Calculated properties

Formula & Symmetry & Case & Theory & Remark & Result & experimental value \\
\hline
Hg2ZnTe3 & P3m1 & - & GGA-PBEsol & - & bulk modulus 44 GPa & - \\
ordered CdS₀.₁Se₀.₈Te₀.₁ & Cm, no. 8 & - & PET-MAD-S 1.6 (machine-learned potential) & - & volume 29.1 Å³ per atom & - \\
NaCuSe & P4/nmm & - & r²SCAN & - & bulk modulus 47 GPa & - \\
Ca2NCl & P-3m1 & - & GGA-PBE & - & density 2.759 g/cm³; mean distance to the nearest neighbour 2.584 Å; lattice constant a 3.616 Å; lattice constant c 6.890 Å; mean distance from the Cl site to its 6 nearest neighbours 3.023 Å & - \\
α-BeCl₂ & Ibam, no. 72 & - & LDA & - & lowest optical phonon at the zone centre (negative if imaginary) 84.78 cm⁻¹ & - \\
Nb₃Au & Pm-3n, no. 223 & - & vdW-DF-cx & - & density of states within about 0.2 eV of the Fermi level 1.403 states/eV per atom & - \\
MnFePdNi₅ & Amm2, no. 38 & (001) in-plane biaxial strain of -3% & GGA-PBE & - & net moment 1.21 μB per atom & - \\
TaNbW2C2N2 & Pmm2 & +3% biaxial strain in the (001) plane & GGA-PBEsol & - & calculated band gap 0.00 eV & - \\
PbC & P-6m2, no. 187 & - & LDA & - & density 11.16 g/cm³; mean distance to the nearest neighbour 2.544 Å; lattice constant a 3.448 Å; lattice constant c 3.168 Å; shortest distance from Pb to another atom 2.544 Å & - \\
Al₂NCl & - & nanosheet & PBEsol+D3(BJ) & - & hole mass (harmonic mean over directions) 1.312 m_e & - \\
YGa₃ & Pm-3m, no. 221 & - & MACE-MPA-0 (machine-learned potential) & - & longitudinal speed of sound in a polycrystal 4.304 km/s; transverse speed of sound in a polycrystal 2.540 km/s; elastic Debye temperature 310.5 K & - \\
Fe3PtPd4 & P4/mmm & - & MACE-MPA-0 (machine-learned potential) & - & elastic constant C44 101.8 GPa; Poisson's ratio (Hill average) 0.320; longitudinal speed of sound in a polycrystal 4.980 km/s; transverse speed of sound in a polycrystal 2.564 km/s; elastic Debye temperature 350.7 K & - \\
YBi₂ & Cmce, no. 64 & - & GGA-PBEsol & - & volume 29.3 Å³ per atom & - \\
InTe & Pnnm, no. 58 & - & PW91 & doubtful: it relaxed to a cell whose proportions differ from the given one's by over 8% & volume 33.6 Å³ per atom & InTe (Fm-3m): volume = 29.22 Å³/atom (diffraction) \\
K4CdAs2 & R-3m & on the lattice of K4ZnAs2 & GGA-PBEsol & - & hole mass (harmonic mean over directions) 1.713 m_e & - \\
B₂NAs & P-4m2, no. 115 & - & r²SCAN & - & density 4.794 g/cm³; mean distance to the nearest neighbour 1.784 Å; lattice constant a 2.991 Å; lattice constant c 4.279 Å; mean distance from the N site to its 4 nearest neighbours 1.720 Å & - \\
NaCo₂Ga₃O₈ & Pmna, no. 53 & - & r²SCAN & - & largest spin moment on one atom 3.030 μB & - \\
Li₂PbTa₂O₇ & I4/mmm, no. 139 & - & GGA-PBE & - & calculated smallest direct gap 2.873 eV & - \\
NbWTi₂O₈ & Immm, no. 71 & uniaxial [100] strain of +3% & LDA & - & volume 10.9 Å³ per atom & - \\
MgS & F-43m & - & GGA-PBE & - & density 2.025 g/cm³; mean distance to the nearest neighbour 2.467 Å; lattice constant a 5.697 Å; mean distance from the Mg site to its 4 nearest neighbours 2.467 Å & a = 5.62 Å (zincblende); MgS (cubic, Fm-3m): density = 2.68 g/cm³ (theoretical density) \\
Pb₂TiCrO₆ & P4/mmm, no. 123 & - & SCAN & - & density of states within about 0.2 eV of the Fermi level 0.295 states/eV per atom; spin polarisation near the Fermi level 99.76 %; largest spin moment on one atom 2.168 μB & - \\
HgGeSe2 & Pmn21 & +2.4% biaxial strain in the (001) plane, other dimensions held & GGA-PBEsol & - & mean electron mass 0.24 electron masses & - \\
MgAl & R-3m, no. 166 & - & GGA-PBEsol & doubtful & lattice constant c 14.62 Å & - \\
ordered Sn₀.₅Ge₀.₅S & Cm, no. 8 & - & rSCAN & doubtful: it relaxed to a cell whose proportions differ from the given one's by over 8% & volume 23.3 Å³ per atom & - \\